Calculated properties

formula & symmetry & case & functional & remark & result & lab value \\
\hline
Pd$_{2}$Ni$_{3}$ intermetallic & C2/m & - & EAM (force field) & - & G$_{VRH}$ 44.69 GPa; Young's modulus (Voigt–Reuss–Hill average) 122.0 GPa; isotropic Poisson ratio (VRH) 0.364; longitudinal acoustic velocity (polycrystalline average) 4.543 km/s; polycrystalline shear wave velocity 2.098 km/s; Θ$_{D}$ (elastic) 301.4 K & - \\
calcium subnitride (Ca$_{2}$N) & R$\bar{3}$m & (11$\bar{2}$0) slab, 8.9 Å thick layer & r2SCAN+D3(BJ) & - & vacuum work function 2.3 eV & Ca2N (R-3m): work function = 3.5 eV (photoemission) \\
ordered Sn$_{0.75}$Ge$_{0.25}$Se$_{2}$ & C2/m & neutral Se vacancy defect (site 1 of 4), cell size N$_{atoms}$ = 24 & DFT-LDA & - & average DOS within approximately ±0.4 eV of the Fermi level 0.233 states/eV per atom & - \\
tantalum vanadium molybdenum oxide TaV$_{2}$MoO$_{6}$ & R3 & - & DFT (r2SCAN) & doubtful: the cell and its end members may not have kept one structure & ΔH$_{mix}$ relative to V$_{3}$MoO$_{6}$ (R3) and Ta$_{3}$MoO$_{6}$ (R3) 8.462 meV atom⁻¹ & - \\
HfPtS4 & P2/m & sheet, 2 layers & PW91 & doubtful: the cells may differ in a second way, such as a distortion that only some of them made, so their differences needn't come from the stated change & EA 5.2 eV & - \\
MgHg2Zn3O6 & C2 & (100) surface, 10.1 Å film & DFT (PBEsol) & - & E$_{vac}$ − E$_{VBM}$ 5.9 eV & - \\
TiSSe & P3m1 & free-standing 2D crystal, 3-layer slab & PBE+D3(BJ) & - & cleavage energy 0.6 J/m2 & - \\
Sn2SeS3 & R-3m & - & SevenNet-l3i5 (machine-learned potential) & - & enthalpy of formation -0.4 eV per atom & - \\
MnCs$_2$H$_6$ & Fm$\bar{3}$m & - & DFT (r2SCAN) & - & magnetic moment 0.3 Bohr magnetons per atom & - \\
Si$_{4}$Ge$_{3}$C & P$\bar{4}$3m & substitutional As on the Ge site, 1 of 24 replaced & DFT-LDA & - & average DOS within approximately ±0.4 eV of the Fermi level 0.115 states/eV per atom & - \\
InAgCs$_{2}$Br$_{5}$Cl & I4mm & - & MACE-MPA-0 (machine-learned potential) & doubtful: the cell and its end members may not have kept one structure & ΔH$_{mix}$ relative to Cs$_{2}$AgInBr$_{6}$ (Fm$\bar{3}$m) and Cs$_{2}$AgInCl$_{6}$ (Fm$\bar{3}$m) 2.766 meV atom⁻¹ & - \\
tantalum(IV) selenide (TaSe$_{2}$) & P6$_{3}$/mmc & free-standing 2D crystal, 3-layer slab & DFT (r2SCAN) & - & average DOS within approximately ±0.2 eV of the Fermi level 0.772 states/eV per atom & - \\
stannic selenide (SnSe$_{2}$) & I$\bar{4}$2d & (110) slab, 13.4 Å thick layer & PW91 & - & E$_{vac}$ − E$_{VBM}$ 6.2 eV & - \\
SnSi$_{2}$O$_{6}$ & C2 & substitutional In on the Sn site, 1 of 4 replaced & DFT-LDA & - & M$_{tot}$ per cell 1 Bohr magnetons; maximum site-projected spin moment 0.139 Bohr magnetons & - \\
Mg$_{2}$AsI(11$\bar{2}$0) surface & P3m1 & 8.2 Å thick layer & DFT-LDA & - & EA 4.0 eV & - \\
RhPt intermetallic & P4/mmm & - & RPBE & doubtful: it includes the strain energy of another functional's geometry & enthalpy of formation 0.0 eV per atom & - \\
PdAu & P-6m2 & (11-20) surface, 4.2 Å film & DFT (PBEsol) & - & surface energy 1.7 J/m2 & - \\
Ga$_{2}$InPAs$_{2}$(11$\bar{2}$0) surface & P3m1 & 6.2 Å thick layer & DFT (r2SCAN) & - & calculated bandgap 0.7 eV & - \\
PtSSe & C2/m & free-standing 2D crystal, 2-layer slab & DFT-LDA & - & E$_{vac}$ − E$_{VBM}$ 5.5 eV & - \\
Ni$_{2}$CoCl$_{5}$Br & Cm & - & vdW-DF2 & - & magnetic moment 0.8 Bohr magnetons per atom & - \\
ZnAl2 & P-3m1 & (10-10) surface, 9.7 Å film & DFT (PBE) & - & surface energy 1.0 J/m2 & - \\
CrZrN2 & P4/mmm & (110) surface, 8.8 Å film & DFT (PBEsol) & - & vacuum work function 3.0 eV & - \\
sodium bismuth disulfide (NaBiS$_{2}$) & R$\bar{3}$m & (11$\bar{2}$0) slab, 4.0 Å thick layer & DFT (PBEsol) & - & EA 2.6 eV & - \\
ordered Mg$_{0.5}$Zn$_{0.5}$O & - & (110) thin film, ~8 Å thick ({100} of the parent cubic lattice), outermost Zn replaced by Sn & HSE06@PBE & - & calculated minimum direct energy gap 3.776 eV & - \\